First-principles data

Calculations on Co7Ni2 [P-31m, trigonal] with DFT (r2SCAN) yield an average volume per atom of 11 A^3/atom.
Calculations on LaAu4Cd3 [P4/mmm, tetragonal] with DFT (r2SCAN) yield an average volume per atom of 23 A^3/atom.
Calculations on InF3 [R-3c, rhombohedral] (biaxial ε_∥ = -1%, (0001) plane) with DFT-LDA (remark: doubtful) yield a hole conductivity effective mass (directional harmonic mean) of 3.344 m_0.
With WC, we obtain for URe2 [Fd-3m, cubic] a magnetization M of 0.2 Bohr magnetons per atom.
Calculations on NbRuFeIn [F-43m, cubic] (biaxial ε_∥ = -1.5%, (001) plane) with DFT (PBEsol) yield a theoretical E_gap of 0.0 eV.
Calculations on CdZnS2 [P3m1, trigonal] (biaxial ε_∥ = -1%, (0001) plane) with DFT (PBEsol) yield an average volume per atom of 22 A^3/atom.
With DFT (PBEsol), we obtain for ScNi2Pt2Au [Imm2, orthorhombic] (biaxial ε_∥ = +1.6%, (001) plane) a DOS within ~0.2 eV of E_F of 0.847 states/eV per atom, an E(ε) − E(0) of 6.478 meV/atom and a direction-averaged in-plane stress σ_ip (positive for tension) of 4.355 GPa.
With evGW0@PBEsol, we obtain for monoclinic Y2O3 (+4.5% (010) biaxial strain, out-of-plane dimension fixed) a theoretical E_gap of 5.6 eV. As measured, unstrained Y2O3 (Ia-3) has a band gap of 5.6 eV (approximate).
With PET-OMAD-S (machine-learned potential), we obtain for Ga3Al3P4N2 [P3m1] a shear modulus (VRH average) of 48.24 GPa, a modulus of elasticity (Hill average) of 124.8 GPa, a C11 of 165.6 GPa, a C12 of 65.73 GPa, a C13 of 57.73 GPa and a C33 of 216.4 GPa.
Calculations on LuCuO3 [Pm-3m, cubic] with SevenNet-0 (machine-learned potential) (remark: without LO-TO splitting) yield a maximum zone-center phonon frequency (no LO-TO splitting) of 784 cm⁻¹.
With hybrid DFT (HSE06), we obtain for Rb3ReO4 [Imm2] a strong-absorption onset (α = 10 μm⁻¹) of 4.165 eV, a reflectivity at 589 nm of 9.353 %, an index of refraction n for 589 nm light of 1.881, an extinction coefficient at 589 nm of 0.000, an index of refraction n for 193 nm light of 2.255 and an extinction coefficient at 193 nm of 0.352.
Calculations on WSnS4 [Cm, monoclinic] with RPA@r²SCAN yield a formation energy per atom of -0.4 eV atom⁻¹.
Calculations on Ti3TaCo4Al4 [Pmm2] with DFT (PBEsol) yield an a-axis lattice constant of 3.651 Å, a cell length b of 3.711 Å, a lattice constant c of 11.91 Å, a ρ of 6.873 g/cm³ and a mean NN distance of 2.603 Å.
With PET-MAD-S 1.6 (machine-learned potential), we obtain for LiGe2P3 [Cc, monoclinic] (remark: without LO-TO splitting) a maximum zone-center phonon frequency (no LO-TO splitting) of 464 cm⁻¹.
With DFT (r2SCAN), we obtain for GaSeF [C2/m, monoclinic] (remark: doubtful: it includes the strain energy of another functional's geometry) a formation energy per atom of -1.6 eV atom⁻¹.
With DFT-LDA, we obtain for C8H8ClNO6 [P-1, triclinic] (P = 2 GPa) a theoretical E_gap of 2.4 eV.
Calculations on Ba3SrTa4Ir4 [I4mm, tetragonal] with PET-MAD-S 1.6 (machine-learned potential) yield an average volume per atom of 28 A^3/atom.
With GLLB-SC, we obtain for Hf2Sn3S2Se8 [P3m1, trigonal] a theoretical E_gap of 1.2 eV.
Calculations on CsCl-type PdAl (biaxial ε_∥ = +0.8%, (001) plane) with MS-PBEl yield a DOS within ~0.2 eV of E_F of 0.312 states/eV per atom and a mean carrier speed at the Fermi energy of 10.59 10⁵ m/s.
With r²SCAN+rVV10, we obtain for SnSi3O6 [R3, rhombohedral] a B_0 of 65 GPa.
With DFT (r2SCAN), we obtain for A15 V3Si [Pm-3n] (-1% uniaxial strain along [110]) a DOS within ~0.2 eV of E_F of 1.381 states/eV per atom, an E(ε) − E(0) of -0.297 meV/atom and a uniaxial tensile stress (negative in compression) of -1.074 GPa.
With DFT (PBEsol), we obtain for Ge9Sn [I-4] (-0.8% biaxial strain in the (001) plane) an average volume per atom of 24 A^3/atom.
Calculations on Al4As3N [Pm-3m, cubic] with hybrid DFT (HSE06) (remark: doubtful: it includes the strain energy of another functional's geometry) yield a formation energy per atom of 0.0 eV atom⁻¹.
Calculations on PbGe3 [P-4m2, tetragonal] (biaxial ε_∥ = +1%, (110) plane) with DFT (PBEsol) yield a DOS within ~0.2 eV of E_F of 0.127 states/eV per atom, an E(ε) − E(0) of 1.270 meV/atom and a direction-averaged in-plane stress σ_ip (positive for tension) of 0.757 GPa.
With r²SCAN+D3(BJ), we obtain for C8O4Te2 [Pca21] an average electron effective mass of 2.10 m_0.
Calculations on PuIn3 [Pm-3m, cubic] with mBEEF yield a theoretical E_gap of 0.0 eV.
With DFT (PBEsol), we obtain for MgPd5Hg2 [I4/mmm, tetragonal] a lowest optical-branch frequency at the BZ center (negative for an imaginary mode) of 96.25 cm⁻¹.
Calculations on tetragonal scheelite BiVO4 (-2% uniaxial strain parallel to [001]) with DFT (r2SCAN) yield an average volume per atom of 13 A^3/atom. When unstrained BiVO4 (Pbcn) is measured, the volume is 13.44 Å³/atom (diffraction).
Calculations on BaNiS2O8 [R-3, rhombohedral] with LAK yield a largest single-site spin moment (m_max) of 1.765 μ_B.
Calculations on BaSr2Ti3O9 [P-3m1] (+2.4% biaxial strain in the (0001) plane, other dimensions held) with DFT (r2SCAN) yield a mean NN distance of 2.160 Å, a minimum first-shell distance around Ba of 2.836 Å and a longest Ba bond length in the first coordination shell of 2.855 Å.
Calculations on Au2CuBi [P4/mmm, tetragonal] with DFT (r2SCAN) yield an average volume per atom of 19 A^3/atom.
With DD-r²SCANH+SOC, we obtain for Li6H2ClF3 [Cm, monoclinic] a theoretical E_g (direct) of 7.754 eV.